Computed values

## La6Co2N (C2/m), (110) surface, 14.9 Å film
r2SCAN+rVV10+SOC results
WF: 2.64 eV

## triclinic WCuO$_{4}$(110) surface, t$_{film}$ = 10.3 Å
PBEsol results
remark: not the ground state; doubtful
WF: 6.45 eV

## Bi$_{2}$AuPtBa, (100) film, ~10 Å thick, indexed on the ordered crystal's axes
HSE06 results
WF: 3.69 eV

## Zn$_{2}$Sr, (10-11) film, ~14 Å thick, outermost Sr replaced by Eu
HSE06 results
WF: 2.76 eV

## CaLa2Zn (Immm), (001) surface, 18.4 Å film
HSEsol+SOC results
WF: 2.54 eV

## Pd4Au3Sn2 (C2/m), (010) surface, 8.3 Å film
WC results
WF: 4.73 eV

## GaCoRuZr(110) surface (#216), t$_{film}$ = 10.8 Å
v2-sregTM results
WF: 4.22 eV

## ZnRuZr$_{2}$(110) surface (#123), t$_{film}$ = 4.6 Å
PBEsol results
WF: 3.94 eV

## anti-CdCl2-type Y$_{2}$C(11$\bar{2}$0) surface, t$_{film}$ = 8.9 Å
HSE06 results
WF: 2.75 eV
experiment: Y2C (R-3m): work function 2.9 eV (polycrystal, photoelectron spectroscopy)

## CuAg$_{7}$(110) surface (#123), t$_{film}$ = 10.1 Å
PBEsol results
WF: 4.37 eV

## GaHgTeI, Zn substituting for Ga (Zn$_\text{Ga}$) in a sheet, substituted fraction x = 1/9
PBEsol results
remark: doubtful
WF: 5.15 eV

## ZnSr$_{2}$Ba(110) surface (#123), t$_{film}$ = 8.4 Å
PBEsol results
WF: 2.55 eV

## Cs2BiF6 (Fm-3m), (111) surface, 21.5 Å film
PBEsol results
WF: 5.64 eV

## In$_{4}$Rh$_{2}$Ir(10$\bar{1}$1) surface (#166), t$_{film}$ = 7.7 Å
SCAN+rVV10 results
WF: 4.26 eV

## InRuZr$_{6}$(10$\bar{1}$0) surface (#148), t$_{film}$ = 7.0 Å
HSE06 results
WF: 3.70 eV

## Al$_{5}$CuCo(11$\bar{2}$0) surface (#160), t$_{film}$ = 7.0 Å
vdW-DF-C09 results
WF: 4.01 eV

## PdTi(110) surface (#123), t$_{film}$ = 21.7 Å
SCAN+rVV10 results
WF: 4.27 eV

## NiCoFe, (001) film, thickness: approx. 11 Å, indexing: ordered cell, substitution: Mn for outermost Fe
PBEsol results
WF: 4.15 eV

## Pd$_{5}$RuGeSi$_{2}$(110) surface (#38), t$_{film}$ = 6.9 Å
PBEsol results
WF: 4.72 eV

## Mo$_{4}$BSi(101) surface (#124), t$_{film}$ = 9.2 Å
mTASK results
WF: 3.53 eV

## Ni$_{2}$PtCo$_{3}$, (100) film, thickness: approx. 11 Å, indexing: ordered cell, substitution: Pd for outermost Ni
r2SCAN results
WF: 4.53 eV

## PtRuHfSi$_{2}$(100) surface (#119), t$_{film}$ = 7.9 Å
PBEsol results
WF: 4.76 eV

## Pt$_{2}$Ta, (001) film, ~10 Å thick, outermost Pt replaced by Pd
WC results
WF: 4.65 eV

## VO (P4/nmm), (001) surface, 8.9 Å film
PBEsol results
WF: 3.42 eV